We ran r²SCAN on a neutral Gd vacancy in Gd6IrO12 (R-3) (Gd-rich) and found that its E_f (unrelaxed) is 14.48 eV and its Δμ_tot is 6 Bohr magnetons.

When As(i) in As1 O5 Sb1 (No. 19) (in the growth that favours it most) is calculated with r²SCAN with HSE06 band edges (remark: further charges may be stable), the formation energy E_f of the defect with charge +3 for a Fermi level at the top of the valence band is -4.34 eV, the formation energy E_f of the defect with charge +2 for a Fermi level at the top of the valence band is -1.95 eV and the formation energy E_f of the defect with charge +1 for a Fermi level at the top of the valence band is -0.28 eV.

We ran r²SCAN on the (10-1) surface plane of F7 La1 Ti1 (No. 14) (top layer La, then 2 F, from the bulk band edges) and found that its CBM depth below vacuum is 4.54 eV.

When a dilute As solute in SrCuSn2 (Cmcm) is calculated with r²SCAN (remark: it replaces Sn), the solution enthalpy at the solid solubility limit is 0.60 eV and the ΔV is -9.6 Å³ per solute atom.

When Fe on Ga's site in GaAl3N4 (Cm) (in the growth that favours it most) is calculated with r²SCAN with HSE06 band edges, the formation energy (E_F = E_g/2) is 1.39 eV.

When Si vacancy in Ge5Si11 (Cm) (site 2a at 1.0 0 0.5) is calculated with r²SCAN with HSE06 band edges, the ZPL position for hole capture by a center of charge -1 is 0.58 eV, the reorganization energy for hole capture by the q = -1 defect is 0.21 eV, the mean phonon energy E_ph for capture of a hole by the -1 charge state is 22 meV, the Huang–Rhys factor (lower bound) for hole capture in the -1 charge state is 9.7, the crossing-point barrier for nonradiative multiphonon hole capture by the center in charge state -1 is 0.16 eV and the peak photon energy emitted if hole capture by the -1 charge state is radiative is 0.37 eV.

We ran r²SCAN on the (100) surface plane of tetragonal rutile tin dioxide (top layer O, then Sn, from the bulk band edges) and found that its VBM depth below vacuum is 8.39 eV. In experiments on SnO2 (rutile, P42/mnm), the ionisation energy is 8.5 eV.

When a nearest-neighbor Ge(Si)–O(N) pair in beta-silicon nitride (No. 176) is calculated with HSE (remark: the host may rearrange around Ge_Si–O_N(-3); some electrons of Ge_Si–O_N(-3) may be the host's own; shallow levels aren't counted), the minimum stable charge is -3 e.

We ran r²SCAN+rVV10 with HSE06 band edges on F(Se) in P1 S1 Se3 Y1 (No. 2) (site 2i at 0.08 0.04 0.73, in the growth that favours it most) and found that its formation energy E_f of the defect with charge +1 for a Fermi level at the top of the valence band is 0.51 eV, its formation energy E_f of the defect with charge 0 for a Fermi level at the top of the valence band is 1.32 eV and its formation energy E_f of the defect with charge -1 for a Fermi level at the top of the valence band is 2.52 eV.

When S on P's site in wurtzite GaP (P63mc) (in the growth that favours it most) is calculated with r²SCAN with HSE06 band edges (remark: further charges may be stable), the formation energy E_f of the defect with charge +1 for a Fermi level at the top of the valence band is -0.48 eV and the formation energy E_f of the defect with charge -1 for a Fermi level at the top of the valence band is 3.74 eV.

When O vacancy in K2Cd(SeO3)2 (R-3m) is calculated with DD-RSH-CAM, the (+2/+1) double donor level above the valence band is 0.63 eV, the (+2/+1) double donor level below the conduction band is 6.92 eV, the (+1/0) donor level above the valence band is 3.54 eV and the (+1/0) donor level below the conduction band is 4.02 eV.

When the (100) surface plane of Ni1 O8 S2 Sn1 (No. 12) (top layer half a layer of O, then O, from the bulk band edges) is calculated with HSE, the VBM depth below vacuum is 8.59 eV.

We ran HSE on the (110) surface plane of strontium zinc silicate (No. 113) (top layer SiO, then 2 O, from the bulk band edges) and found that its CBM depth below vacuum is 1.70 eV.

We ran r²SCAN+rVV10 with HSE06 band edges on Dy on Ac's site in AcCl3 (P63/m) (in the growth that favours it most) and found that its formation energy (E_F = E_g/2) is 0.42 eV.

When the (001) surface plane of As2 Ba1 (No. 7) (top layer Ba, then BaAs, from the bulk band edges) is calculated with r²SCAN+rVV10, the CBM depth below vacuum is 2.76 eV.

When S(Ga) in calcium thiogallate (No. 70) (site 32h at 0.12 0.26 0.75) is calculated with HSE (remark: further charges may be stable), the (+2/+1) double donor level above the valence band is 0.52 eV, the (+2/+1) double donor level below the conduction band is 3.43 eV, the (+1/0) donor level above the valence band is 1.44 eV, the (+1/0) donor level below the conduction band is 2.51 eV, the (0/-1) acceptor level above the valence band is 1.78 eV and the (0/-1) acceptor level below the conduction band is 2.17 eV.

When a nearest-neighbor F(O)–F(O) pair in magnesium oxide is calculated with r²SCAN, the (+2/0) transition level above the valence band is 5.28 eV.

When the (001) surface plane of Ag2 Ge1 Si1 Sr1 (No. 107) (top layer 2 Ag, then Si) is calculated with r²SCAN, the work function φ is 3.67 eV.

We ran HSE on Zn(i) in Mg1 S3 Zn2 (No. 44) (remark: further charges may be stable) and found that its (+2/0) transition level above the valence band is 2.95 eV and its (+2/0) transition level below the conduction band is 0.74 eV.

When H(i) in Au1 I4 Na1 O12 (No. 1) is calculated with DD-RSH-CAM, the (+1/0) donor level above the valence band is 3.05 eV, the (+1/0) donor level below the conduction band is 1.77 eV, the (0/-1) acceptor level above the valence band is 4.04 eV and the (0/-1) acceptor level below the conduction band is 0.78 eV.

We ran r²SCAN on a nearest-neighbor C(O)–La(Zr) pair in monoclinic zirconia (No. 14) (remark: the host may rearrange around C_O–La_Zr(+5); C_O–La_Zr(+5) may not be converged; C_O(+6) may not be converged) and found that its association energy for C(O)•••••• + La(Zr)′ → (C(O)-La(Zr))••••• (isolated defects minus complex) is 1.73 eV.

We ran r²SCAN on the (001) surface plane of Mg1 O5 Zr2 (No. 63) (top layer MgO, then O, from the bulk band edges) and found that its VBM depth below vacuum is 6.04 eV.

We ran HSE on a nearest-neighbor Ga(Al)–Hf(Al) pair in theta-alumina and found that its association energy for Ga(Al)× + Hf(Al)• → (Ga(Al)-Hf(Al))• (isolated defects minus complex) is -0.02 eV and its association energy for Ga(Al)× + Hf(Al)′ → (Ga(Al)-Hf(Al))′ (isolated defects minus complex) is 0.73 eV.

When a dilute Sb dopant in FeB-type hafnium monosilicide (No. 62) is calculated with r²SCAN (remark: it replaces Si), the solution enthalpy at the solid solubility limit is 1.58 eV and the ΔV is 10.7 Å³ per solute atom.